Calculated properties

When Sn3Ge2Si7 [P3m1, trigonal] is calculated with HSE12+SOC, the computed minimum vertical band gap is 0.834 eV. When PdFeHf2P2 [P-4m2, tetragonal] is calculated with DFT-LDA, the directionally averaged hole effective mass (harmonic mean) is 0.845 m₀. We ran HSE on In6Al3GaP10 [Pm] (-4.5% biaxial strain in the (100) plane) and found that its atomic volume is 22 A^3/atom. When InIrSr [Pnma, orthorhombic] is calculated with HSE (remark: doubtful: it includes the strain energy of another functional's geometry), the E_f is -0.4 eV per atom. When Li3VO4 [P2/c] is calculated with GGA-PBEsol, the directionally averaged hole effective mass (harmonic mean) is 1.341 m₀. We ran PET-OMat-S (machine-learned potential) on Zr3Ge [Pm-3n] (on the lattice of Nb3Ge) and found that its incompressibility is 187 GPa. We ran r²SCAN on Na2AuAsS4 [Pmn21, orthorhombic] and found that its volumetric mass density is 3.968 g/cm³, its mean NN distance is 2.375 angstrom, its unit-cell edge length a is 7.688 angstrom, its b is 6.930 angstrom, its c lattice constant is 7.008 angstrom and its average distance from the Au site to its 4 nearest neighbors is 2.816 angstrom. When TiSn3SSe7 [P3m1] (+0.75% biaxial strain in the (0001) plane) is calculated with HSE06+D3, the atomic volume is 25 A^3/atom. We ran PET-OMAD-S (machine-learned potential) on In2GaBSb4 [I-42m] (remark: without LO-TO splitting) and found that its highest Γ-point phonon frequency is 479 1/cm. We ran EAM (force field) on sigma-phase AlTa2 (under biaxial strain of +1.2% in the (110) plane) and found that its atomic volume is 18 A^3/atom. When BiYLa2O4Te2 [Amm2, orthorhombic] (uniaxially strained by -3% along [010], zero transverse strain) is calculated with OFR2, the computed minimum vertical band gap is 1.511 eV. When C3H8ClNO4 [P21/c] (at 3 GPa) is calculated with r2SCAN+D3(BJ)-ATM, the atomic volume is 8 A^3/atom. Measurements on C3H8ClNO4 (P21/c) at ambient pressure find a volume of 9.71 Å³/atom (293 K, diffraction). When Ni2AgCuSn4 [P-3m1] is calculated with HSE, the average DOS within approximately ±0.2 eV of the Fermi level is 0.293 states/eV per atom. We ran r2SCAN+D3(BJ) on TiW2S5Te [Cm, monoclinic] (remark: doubtful: the gap is so narrow that the bands may be inverted) and found that its directionally averaged hole effective mass (harmonic mean) is 1.283 m₀. When SnPbMg2Se4 [P2/m, monoclinic] is calculated with PET-OMat-S (machine-learned potential), the atomic volume is 25 A^3/atom. We ran GGA-PBEsol on CdPb4S4Se [R3m] (+1.5% uniaxial strain along [11-20]) and found that its CBM effective mass is 0.14 m₀.